{"compound": "Hf2ZrTaSi2", "space_group": "Fmm2", "method": "r2SCAN", "formation energy from the elements [eV per atom]": -0.7}
{"compound": "AlB2-type MgB2", "space_group": "P6/mmm", "method": "PBEsol", "formation energy from the elements [eV per atom]": -0.1, "expt.": "formation enthalpy = -13.3 kcal/mol, or -0.192 eV/atom (298 K)"}
{"compound": "IrCoSi2", "space_group": "Pmn2_1", "method": "optB88-vdW", "formation energy from the elements [eV per atom]": -0.5}
{"compound": "Rb2CrCl4", "space_group": "I4/mmm", "method": "HSE06", "formation energy from the elements [eV per atom]": -1.8}
{"compound": "KNa2P", "space_group": "Pmmn", "method": "HSE06", "formation energy from the elements [eV per atom]": -0.3}
{"compound": "Sb3Ga2N4As", "space_group": "R3m", "method": "SevenNet-l3i5 (machine-learned potential)", "formation energy from the elements [eV per atom]": 0.2}
{"compound": "Ba3La4O9", "space_group": "R32", "method": "SevenNet-l3i5 (machine-learned potential)", "formation energy from the elements [eV per atom]": -3.1}
{"compound": "Hg8S6TeSe", "space_group": "Pm", "method": "PET-MAD-S 1.6 (machine-learned potential)", "formation energy from the elements [eV per atom]": -0.2}
{"compound": "Ag2HgGeS2Te2", "space_group": "C2", "method": "HSE06", "formation energy from the elements [eV per atom]": -0.2}
{"compound": "Tl2ZrCl4I2", "space_group": "C2/m", "method": "rSCAN", "remark": "doubtful: it includes the strain energy of another functional's geometry", "formation energy from the elements [eV per atom]": -1.5}
{"compound": "BaSrZr2O6", "space_group": "P-6m2", "method": "r²SCAN+rVV10", "formation energy from the elements [eV per atom]": -3.6}
{"compound": "CrFePt2Pd2Cu2", "space_group": "C222", "method": "HSE06", "remark": "not the ground state", "formation energy from the elements [eV per atom]": -0.3}
{"compound": "Ti3WIr2", "space_group": "P4/mmm", "method": "TM", "remark": "doubtful: it includes the strain energy of another functional's geometry", "formation energy from the elements [eV per atom]": -0.6}
{"compound": "GaN", "space_group": "P6_3/mmc", "method": "PBEsol", "formation energy from the elements [eV per atom]": 0.0, "expt.": "GaN (P63mc): formation enthalpy = -130 kJ/mol (a quantity whose measured values have been debated)"}
{"compound": "Cd4BeS5", "space_group": "I-4m2", "method": "SevenNet-l3i5 (machine-learned potential)", "formation energy from the elements [eV per atom]": -0.7}
{"compound": "NaMnSb", "space_group": "P4/nmm", "method": "HSE06", "remark": "not the ground state", "formation energy from the elements [eV per atom]": -0.4}